First-principles data

* ordered In₀.₅Ga₁.₅O₃ [Cm]: HSE06@PBE calculated band gap 2.87 eV; vs lab value: In0.5Ga1.5O3 (alloy, monoclinic beta-Ga2O3 type (dominant), C2/m): band gap 4.55 eV (film)